[vdW-DF2] L10 PtFe, at 5 GPa: magnetization M = 1.6 μB/atom; vs experiment: PtFe (P4/mmm) at ambient pressure: net moment 1.7 μB/atom
[B3LYP] cubic SrTiO3 (Pm-3m), -1.5% uniaxial strain along [001], other dimensions held: calculated direct gap Eg,dir = 3.927 eV; vs experiment: unstrained SrTiO3 (Pm-3m): smallest direct gap 3.85 eV (spectroscopic ellipsometry at room temperature)
[GGA-PBE] tetragonal ordered Zr0.5Ti0.5N (P4/mmm, tetragonal): theoretical density = 6.296 g/cc, ⟨dNN⟩ = 2.224 angstrom, lattice parameter a = 3.148 angstrom, lattice parameter c = 4.447 angstrom, closest interatomic contact involving titanium = 2.224 angstrom
[rVV10] BiSb3Se3Te3 (R3m): calculated direct gap Eg,dir = 0.178 eV